Simulation summary

When the point defect Ga_Ge in CoGeMgO4 (No. 74) (on 1 of 4 sublattice sites) is calculated with DFT-PBEsol, the substitution energy E_sub is -0.29 eV. We ran DFT (r2SCAN) on the point defect O_N in N2Zr3 (No. 167) (on 1 of 12 sublattice sites) and found that its length of lattice vector a is 5.649 Å, its c is 15.71 Å, its ⟨d⟩ from the doped site to its 6 NNs is 2.308 Å and its ΔV_atom/V_atom is -0.064 %. When the neutral point defect Al_Cu (site 2 of 2) in AlCu3 (No. 123) (supercell size: 32 atoms) is calculated with DFT-PBEsol, the density of states N(E) averaged over approximately E_F ± 0.4 eV is 0.296 states/eV per atom. When FeSb2 (No. 58) is calculated with DFT-PBEsol, the average volume per atom is 19.3 Å³ per atom. Experimentally, FeSb2 (Pnnm) has a volume of 20.94 Å³/atom (diffraction). We ran DFT-PBEsol on TiTaGe2Si2 (F222) and found that its density of states N(E) averaged over approximately E_F ± 0.2 eV is 0.282 states/eV per atom. When a (11-20) slab of ordered In0.5Al0.5N (No. 156) (9.9 Å thick) is calculated with PBE+D3(BJ) (remark: doubtful: it includes the strain energy of another functional's geometry), the surface energy per unit area is 1.64 J/m^2. When Hf4N7Ti3 (No. 166) is calculated with DFT (r2SCAN), the density of states N(E) averaged over approximately E_F ± 0.4 eV is 0.346 states/eV per atom. We ran PET-OMat-S (machine-learned potential) on TaNbAsP (Imm2) and found that its average volume per atom is 16.9 Å³ per atom.